Relaxed structures from a DFT study of S on O's site in LiNbO3 (R3c)

They can include metastable forms and reference structures, such as a clean host or a free molecule. Learned potentials proposed many of the starting structures, and made any amorphous part.

A periodic cell (Li16Nb16O47S, charge +3, atomic moments summing to 0.7 μB), relaxed in r2SCAN with forces of up to 0.28 eV/Å left:
80
Lattice="-5.1376 -8.8986 0 -10.2753 0 0 -5.1376 -2.9662 -9.2559" pbc="T T T"
Li -7.752 -7.409 -9.249
Li -10.378 -3.008 -9.248
Nb -12.918 -10.67 -8.726
Nb -17.94 -10.363 -8.571
Nb -15.421 -6.079 -8.612
Nb -10.252 -5.91 -8.581
O -14.533 -4.51 -7.783
O -6.684 -3.024 -7.837
O -9.358 -10.635 -7.701
O -14.359 -7.358 -7.685
O -9.189 -7.247 -7.733
O -11.917 -6.322 -7.668
O -9.631 -4.395 -7.662
O -11.806 -2.84 -7.697
O -14.459 -10.552 -7.63
O -17.306 -8.851 -7.627
O -6.752 -6.108 -7.627
Li -9.944 -8.869 -7.217
O -11.879 -9.327 -7.091
Li -12.63 -4.53 -7.05
Li -15.387 -8.923 -6.904
Li -7.745 -4.474 -6.914
Nb -4.93 -3.291 -6.482
Nb -7.724 -7.389 -6.227
Nb -10.314 -2.922 -6.228
Nb -12.899 -7.328 -6.141
S -11.531 -10.233 -5.834
O -8.85 -8.748 -5.427
O -8.386 -5.839 -5.355
O -11.315 -4.317 -5.386
O -6.109 -4.275 -5.378
O -8.613 -3.133 -5.366
O -16.115 -10.301 -5.33
O -13.893 -8.73 -5.315
O -16.347 -7.565 -5.317
O -13.602 -5.813 -5.334
O -13.75 -3.098 -5.342
O -11.243 -7.501 -5.216
Li -7.795 -10.324 -4.7
Li -10.266 -5.831 -4.642
Li -5.187 -5.902 -4.545
Li -8.147 -1.524 -4.381
Nb -15.483 -8.824 -3.894
Nb -12.827 -4.454 -3.902
Nb -7.708 -4.412 -3.927
Nb -10.256 -8.73 -3.823
O -6.692 -5.75 -3.05
O -12.127 -2.877 -3.058
O -7.056 -2.811 -3.114
O -4.198 -1.342 -3.141
O -11.921 -9.025 -2.982
O -6.882 -9.025 -3.014
O -14.754 -7.316 -3.013
O -9.482 -7.279 -2.965
O -11.834 -5.773 -3.015
O -9.366 -4.614 -3.016
O -4.228 -4.6 -3.026
O -9.354 -1.293 -2.991
Li -7.616 -7.341 -2.364
Li -5.172 -2.928 -2.376
Li -12.855 -7.384 -2.292
Li -10.234 -2.944 -2.344
Nb -2.537 -1.573 -1.703
Nb -10.208 -5.918 -1.567
Nb -5.125 -5.884 -1.599
Nb -7.726 -1.459 -1.599
O -8.5 -8.887 -0.758
O -8.731 -2.859 -0.787
O -3.599 -2.837 -0.779
O -13.517 -8.806 -0.743
O -11.242 -7.267 -0.729
O -6.178 -7.232 -0.696
O -13.749 -6.092 -0.687
O -11 -4.381 -0.726
O -5.843 -4.374 -0.735
O -11.217 -1.678 -0.722
O -6.076 -1.679 -0.687
O -8.582 -6.066 -0.597
Li -15.401 -8.879 -0.15
Li -7.695 -4.349 -0.081

A periodic cell (Li16Nb16O47S, charge +5, atomic moments summing to 0.8 μB), relaxed in r2SCAN with forces of up to 0.40 eV/Å left:
80
Lattice="-5.1376 -8.8986 0 -10.2753 0 0 -5.1376 -2.9662 -9.2559" pbc="T T T"
Li -7.773 -7.426 -9.202
Li -10.407 -3.046 -9.18
Nb -13.153 -10.377 -9.05
Nb -15.421 -6.093 -8.579
Nb -17.964 -10.346 -8.526
Nb -10.212 -5.936 -8.549
O -14.467 -10.564 -7.679
O -9.174 -7.266 -7.673
O -14.515 -4.514 -7.659
O -11.83 -2.82 -7.652
O -9.398 -10.588 -7.562
O -17.281 -8.836 -7.626
O -14.36 -7.356 -7.649
O -11.894 -6.336 -7.639
O -6.734 -6.08 -7.583
O -9.627 -4.402 -7.635
O -6.832 -2.747 -7.485
O -12.042 -9.265 -7.361
Li -12.549 -4.573 -7.087
Li -10.057 -8.789 -6.991
Li -15.388 -8.932 -6.883
Li -7.773 -4.531 -6.88
S -12.083 -10.509 -6.456
Nb -4.77 -3.26 -6.393
Nb -7.679 -7.406 -6.199
Nb -10.3 -2.935 -6.211
Nb -12.875 -7.348 -6.138
O -11.262 -4.344 -5.355
O -16.093 -10.307 -5.333
O -13.83 -8.783 -5.308
O -8.78 -8.763 -5.35
O -11.184 -7.724 -5.307
O -16.301 -7.584 -5.296
O -13.547 -5.842 -5.297
O -8.322 -5.837 -5.343
O -6.042 -4.142 -5.327
O -13.6 -3.091 -5.262
O -8.588 -3.106 -5.335
Li -10.222 -5.888 -4.769
Li -7.705 -10.274 -4.63
Li -5.17 -5.925 -4.536
Li -7.941 -1.465 -4.274
Nb -15.418 -8.871 -3.894
Nb -12.818 -4.422 -3.892
Nb -7.697 -4.394 -3.903
Nb -10.188 -8.77 -3.794
O -11.909 -9.116 -3.057
O -6.652 -5.738 -3.057
O -4.149 -1.387 -3.114
O -6.834 -9.106 -3.019
O -14.758 -7.345 -2.988
O -11.846 -5.872 -3.047
O -9.376 -4.616 -3.033
O -4.174 -4.624 -2.99
O -12.068 -2.938 -2.953
O -7.046 -2.847 -3.023
O -9.297 -1.31 -2.966
O -9.481 -7.303 -2.926
Li -7.564 -7.37 -2.697
Li -12.903 -7.483 -2.323
Li -10.152 -2.934 -2.348
Li -5.151 -2.94 -2.342
Nb -10.425 -5.877 -1.693
Nb -2.498 -1.588 -1.652
Nb -5.13 -5.902 -1.582
Nb -7.69 -1.459 -1.559
O -8.553 -8.88 -0.791
O -13.477 -8.785 -0.708
O -6.207 -7.283 -0.693
O -11.218 -7.245 -0.677
O -13.759 -6.116 -0.656
O -8.629 -5.91 -0.708
O -11.026 -4.357 -0.709
O -5.823 -4.398 -0.706
O -3.576 -2.851 -0.741
O -8.756 -2.81 -0.724
O -6.06 -1.693 -0.642
O -11.24 -1.595 -0.577
Li -15.373 -8.842 -0.284
Li -7.667 -4.263 -0.071

A periodic cell (Li38Nb38O113S, charge +5, atomic moments summing to 0.8 μB), relaxed in r2SCAN:
190
Lattice="7.7065 10.3818 4.6279 12.8441 -1.4831 -4.6279 -5.1376 11.8649 -4.6279" pbc="T T T"
O 8.567 8.821 -7.728
O 8.547 11.63 -7.623
O 5.987 10.586 -7.525
Li 10.518 8.792 -6.954
Li 7.924 13.427 -7.026
Li 5.073 8.796 -6.888
Nb 8.065 10.056 -6.451
S 5.893 11.748 -6.513
Nb 2.548 10.393 -6.275
Nb 10.242 14.843 -6.252
Nb 10.278 5.952 -6.243
O 9.256 4.6 -5.376
O 4.514 7.51 -5.38
O 9.598 7.508 -5.386
O 1.596 9.037 -5.367
O 6.779 9.166 -5.386
O 4.243 10.229 -5.366
O 1.891 11.941 -5.379
O 12.152 11.931 -5.357
O 9.19 13.424 -5.412
O 4.15 13.453 -5.355
O 6.799 14.498 -5.382
O 11.942 14.641 -5.374
O 11.842 17.894 -5.381
O 12.132 2.988 -5.329
O 6.83 5.745 -5.326
O 11.934 5.735 -5.325
O 11.876 9 -5.349
O -0.882 10.212 -5.343
O 9.5 10.235 -5.328
O 9.575 16.327 -5.319
Li 10.257 3.128 -4.721
Li 2.61 7.418 -4.625
Li 7.729 7.411 -4.576
Li 12.866 7.404 -4.631
Li 0.003 11.852 -4.608
Li 10.277 11.886 -4.602
Li 12.778 16.294 -4.627
Li 7.683 16.37 -4.62
Li 4.878 11.859 -4.325
Nb 15.36 17.603 -4.063
Nb 12.783 13.409 -3.972
Nb 7.725 4.442 -3.913
Nb 12.864 4.466 -3.948
Nb 0.047 8.912 -3.912
Nb 5.157 8.901 -3.926
Nb 10.322 8.867 -3.881
Nb -2.535 13.323 -3.933
Nb 2.512 13.338 -3.935
Nb 7.793 13.49 -3.852
Nb 10.279 17.791 -3.899
O 8.666 -0.165 -3.096
O 8.789 3.034 -3.077
O 13.894 3.099 -3.077
O 6.176 7.554 -3.077
O 16.075 10.447 -3.065
O 5.817 10.482 -3.082
O 8.69 11.982 -3.114
O 13.767 11.967 -3.072
O 6.066 13.125 -3.132
O 11.15 13.19 -3.055
O 16.284 13.172 -3.091
O 0.996 16.42 -3.065
O 6.177 16.422 -3.061
O 16.417 16.406 -3.072
O 10.967 19.348 -3.058
O 5.826 1.547 -3.041
O 3.565 3.088 -3.038
O 11.203 4.127 -3.022
O 6.057 4.255 -3.032
O 3.27 5.989 -3.036
O 8.417 5.953 -3.024
O 13.527 5.967 -3.032
O 1.028 7.543 -3.049
O 11.286 7.487 -3.035
O -1.637 8.672 -3.046
O 3.501 8.723 -3.04
O 8.629 8.697 -3.049
O 13.735 8.691 -3.031
O 10.964 10.428 -3.026
O 0.688 10.463 -3.038
O -1.588 11.968 -3.031
O 3.52 12.018 -3.015
O 0.862 13.181 -3.045
O -1.914 14.853 -3.03
O 3.26 14.886 -3.049
O 8.483 14.934 -2.98
O 13.532 14.893 -3.05
O 11.303 16.444 -3.041
O 3.486 17.603 -3.041
O 8.612 17.628 -3.018
O 13.779 17.634 -3.03
O 11.078 1.118 -2.803
Li 7.717 10.374 -2.364
Li 7.728 1.475 -2.344
Li 5.17 5.946 -2.348
Li 10.3 5.936 -2.295
Li 15.4 5.944 -2.305
Li 0.014 5.951 -2.332
Li 12.793 10.328 -2.32
Li 2.577 10.386 -2.29
Li -0.022 14.824 -2.315
Li 5.186 14.804 -2.336
Li 15.442 14.829 -2.292
Li 7.729 19.301 -2.306
Li 10.336 14.869 -2.224
Nb 15.214 11.908 -1.759
Nb 2.616 16.223 -1.66
Nb 5.146 2.941 -1.63
Nb -0.012 2.98 -1.624
Nb 10.214 3.038 -1.562
Nb 2.585 7.411 -1.608
Nb 7.725 7.413 -1.595
Nb 12.839 7.398 -1.596
Nb 0.014 11.869 -1.574
Nb 5.169 11.865 -1.601
Nb 10.266 11.873 -1.613
Nb 12.875 16.301 -1.594
Nb 7.704 16.369 -1.553
Nb 5.161 20.758 -1.594
O 17.14 8.887 -0.847
O 17.065 11.846 -0.814
O 4.491 13.428 -0.761
O 1.843 17.831 -0.772
O 4.125 19.389 -0.774
O 1.89 0.054 -0.727
O 4.131 1.607 -0.708
O 1.62 2.755 -0.694
O 6.815 2.8 -0.735
O 4.437 4.492 -0.727
O 9.563 4.501 -0.678
O 1.563 6.049 -0.741
O 11.827 6.025 -0.743
O 6.708 6.053 -0.742
O 4.251 7.232 -0.719
O 9.393 7.219 -0.707
O 14.512 7.175 -0.731
O 1.903 8.964 -0.743
O 7.031 8.955 -0.744
O 12.181 8.952 -0.725
O 4.169 10.53 -0.711
O 9.278 10.51 -0.745
O 14.45 10.516 -0.735
O 19.497 10.482 -0.687
O 1.683 11.689 -0.719
O 6.821 11.703 -0.704
O 11.948 11.688 -0.736
O 9.598 13.411 -0.726
O 14.715 13.414 -0.746
O 1.581 14.949 -0.731
O 6.721 14.969 -0.734
O 11.854 14.971 -0.717
O 4.253 16.16 -0.73
O 9.385 16.154 -0.692
O 7.015 17.894 -0.714
O 1.628 20.632 -0.663
Li 5.144 8.904 -0.071
Li 2.61 13.336 -0.078
Li 2.528 4.425 -0.02
Li 7.682 4.479 0.015
Li 15.254 8.807 -0.007
Li 10.279 8.904 -0.006
Li 7.703 13.361 0.009
Li 12.826 13.365 0.016
Li 5.168 17.824 0.018
Nb 17.665 10.366 0.119
Nb 5.109 5.844 0.649
Nb 10.313 5.961 0.749
Nb 2.557 10.358 0.71
Nb 7.736 10.362 0.694
Nb 12.822 10.402 0.694
Nb 10.274 14.839 0.723
Nb 5.139 14.854 0.702
O 3.474 5.738 1.616
O 5.865 7.427 1.579
O 11.005 7.484 1.602
O 3.574 8.994 1.553
O 8.73 9.011 1.574
O 13.865 9.04 1.557
O 6.049 10.161 1.577
O 11.177 10.208 1.594
O 8.368 11.896 1.621
O 6.131 13.472 1.566
O 8.598 14.635 1.621
O 5.831 16.365 1.605
Li 5.14 11.839 1.739
Li 7.795 7.375 2.202
Li 10.258 11.865 2.308
Nb 5.198 8.716 2.889
Li 7.733 10.405 4.319

A periodic cell (Li16Nb16O47S, charge +5, net moment 1 μB), relaxed in HSE06 with forces of up to 0.12 eV/Å left:
80
Lattice="-5.1376 -8.8986 0 -10.2753 0 0 -5.1376 -2.9662 -9.2559" pbc="T T T"
Li -7.783 -7.433 -9.228
Li -10.422 -3.056 -9.199
Nb -13.163 -10.39 -9.06
Nb -15.407 -6.106 -8.575
Nb -17.971 -10.359 -8.512
Nb -10.222 -5.943 -8.544
O -14.425 -10.597 -7.69
O -9.162 -7.208 -7.669
O -17.35 -8.866 -7.616
O -14.345 -7.311 -7.647
O -11.858 -6.361 -7.629
O -6.683 -6.122 -7.58
O -14.545 -4.539 -7.634
O -9.687 -4.426 -7.631
O -11.825 -2.776 -7.649
O -9.372 -10.629 -7.549
O -6.818 -2.732 -7.495
O -12.054 -9.256 -7.375
Li -12.523 -4.575 -7.109
Li -10.023 -8.764 -7.013
Li -15.391 -8.939 -6.906
Li -7.786 -4.551 -6.897
S -12.045 -10.491 -6.476
Nb -4.754 -3.288 -6.4
Nb -7.679 -7.402 -6.195
Nb -10.29 -2.939 -6.2
Nb -12.866 -7.344 -6.123
O -16.035 -10.327 -5.329
O -13.845 -8.718 -5.302
O -8.79 -8.702 -5.342
O -11.222 -7.751 -5.289
O -16.353 -7.625 -5.283
O -13.486 -5.861 -5.278
O -8.271 -5.855 -5.336
O -11.263 -4.288 -5.343
O -6.031 -4.078 -5.335
O -8.632 -3.162 -5.325
O -13.632 -3.127 -5.251
Li -10.209 -5.864 -4.788
Li -7.703 -10.266 -4.656
Li -5.172 -5.931 -4.544
Li -7.961 -1.464 -4.294
Nb -15.425 -8.873 -3.887
Nb -12.821 -4.416 -3.88
Nb -7.706 -4.389 -3.891
Nb -10.193 -8.758 -3.782
O -6.644 -5.688 -3.055
O -4.146 -1.33 -3.116
O -11.869 -9.137 -3.037
O -6.798 -9.132 -3.014
O -14.818 -7.366 -2.976
O -11.821 -5.812 -3.024
O -4.126 -4.661 -2.976
O -9.328 -4.643 -3.018
O -7.094 -2.862 -3.017
O -9.289 -1.262 -2.964
O -9.526 -7.314 -2.912
O -12.119 -2.946 -2.939
Li -7.563 -7.362 -2.753
Li -10.146 -2.931 -2.375
Li -5.151 -2.935 -2.368
Li -12.918 -7.478 -2.335
Nb -10.427 -5.879 -1.678
Nb -5.144 -5.91 -1.57
Nb -2.501 -1.595 -1.649
Nb -7.694 -1.462 -1.555
O -8.513 -8.875 -0.79
O -13.436 -8.809 -0.703
O -11.245 -7.188 -0.669
O -6.227 -7.245 -0.688
O -8.659 -5.958 -0.694
O -10.97 -4.371 -0.694
O -5.776 -4.414 -0.701
O -8.764 -2.763 -0.721
O -3.588 -2.788 -0.732
O -13.822 -6.163 -0.642
O -6.108 -1.731 -0.632
O -11.277 -1.624 -0.591
Li -15.372 -8.85 -0.357
Li -7.66 -4.254 -0.108

A periodic cell (Li16Nb16O47S, charge +5, net moment 1 μB), relaxed in DD-RSH-CAM with forces of up to 0.20 eV/Å left:
80
Lattice="-5.1376 -8.8986 0 -10.2753 0 0 -5.1376 -2.9662 -9.2559" pbc="T T T"
Li -7.792 -7.44 -9.23
Li -10.431 -3.069 -9.199
Nb -13.158 -10.396 -9.063
Nb -15.402 -6.112 -8.575
Nb -17.973 -10.368 -8.512
Nb -10.229 -5.946 -8.546
O -14.407 -10.616 -7.696
O -9.159 -7.193 -7.67
O -11.818 -2.762 -7.653
O -17.381 -8.875 -7.615
O -14.34 -7.296 -7.648
O -11.85 -6.364 -7.622
O -6.668 -6.144 -7.583
O -14.556 -4.552 -7.619
O -9.713 -4.435 -7.634
O -9.356 -10.649 -7.537
O -6.803 -2.715 -7.482
O -12.062 -9.251 -7.368
Li -12.505 -4.572 -7.121
Li -9.999 -8.757 -7.015
Li -15.389 -8.945 -6.91
Li -7.795 -4.563 -6.895
S -12.036 -10.473 -6.49
Nb -4.743 -3.299 -6.396
Nb -7.676 -7.399 -6.198
Nb -10.285 -2.945 -6.202
Nb -12.863 -7.341 -6.118
O -16.008 -10.333 -5.333
O -13.856 -8.693 -5.303
O -8.796 -8.67 -5.337
O -11.238 -7.762 -5.279
O -16.372 -7.645 -5.279
O -13.462 -5.865 -5.265
O -8.252 -5.858 -5.337
O -11.266 -4.269 -5.339
O -6.03 -4.058 -5.343
O -8.644 -3.188 -5.327
O -13.639 -3.147 -5.241
Li -10.199 -5.836 -4.793
Li -7.706 -10.259 -4.664
Li -5.178 -5.942 -4.528
Li -7.971 -1.466 -4.295
Nb -15.43 -8.876 -3.892
Nb -12.823 -4.418 -3.877
Nb -7.707 -4.387 -3.892
Nb -10.197 -8.744 -3.776
O -6.641 -5.673 -3.057
O -4.14 -1.303 -3.119
O -11.855 -9.141 -3.025
O -6.784 -9.142 -3.014
O -14.843 -7.372 -2.975
O -11.805 -5.784 -3.013
O -9.308 -4.65 -3.008
O -4.113 -4.679 -2.972
O -7.115 -2.861 -3.019
O -9.279 -1.247 -2.971
O -9.54 -7.311 -2.902
O -12.143 -2.946 -2.932
Li -7.561 -7.361 -2.779
Li -10.139 -2.925 -2.385
Li -5.153 -2.926 -2.378
Li -12.933 -7.479 -2.332
Nb -10.427 -5.883 -1.674
Nb -5.151 -5.913 -1.572
Nb -2.502 -1.594 -1.649
Nb -7.693 -1.46 -1.556
O -8.492 -8.874 -0.782
O -13.427 -8.819 -0.703
O -11.263 -7.166 -0.67
O -6.232 -7.23 -0.685
O -8.674 -5.981 -0.683
O -10.945 -4.375 -0.689
O -5.761 -4.419 -0.702
O -3.598 -2.768 -0.732
O -8.768 -2.747 -0.718
O -13.846 -6.184 -0.638
O -6.125 -1.746 -0.63
O -11.287 -1.634 -0.6
Li -15.373 -8.854 -0.404
Li -7.657 -4.247 -0.123
